Calculated properties

Formula	Symmetry	Case	Theory	Remark	Result	lab value
WTaN2	P3m1, trigonal	(0001) plane strained biaxially by +4.5%	SevenNet-0 (machine-learned potential)	-	V/N 13.2 Å^3/atom	-
LuH3O3	P63	-	PBE	-	V/N 8.5 Å^3/atom	-
Sn2FeMn5	Amm2, orthorhombic	(010) plane strained biaxially by +1.2%	PET-OMat-S (machine-learned potential)	-	V/N 14.2 Å^3/atom	-
Zn3PAs	Cmme, orthorhombic	at 16 GPa	PBEsol	-	electronic density of states near the Fermi level (within about 0.4 eV) 0.169 states/eV per atom	-
AlLiZn	P4mm, tetragonal	-	SevenNet-0 (machine-learned potential)	-	enthalpy of formation -0.05 eV per atom	-
TiO2	P3221	-	PBE	without LO-TO splitting	highest-frequency Γ mode without LO–TO splitting 953 cm^-1	TiO2 (rutile, P42/mnm): highest zone-centre phonon 826 cm⁻¹ (Raman)
Nb2S3Te	Pmn2_1, orthorhombic	-	PBE+D3(BJ)	-	lowest Γ-point phonon frequency excluding acoustic modes (imaginary reported as negative) 16.44 cm^-1	-
TiMgCl3	Cmcm, orthorhombic	-	PBEsol	doubtful: it relaxed to a cell whose proportions differ from the given one's by over 8%	V/N 20.0 Å^3/atom	-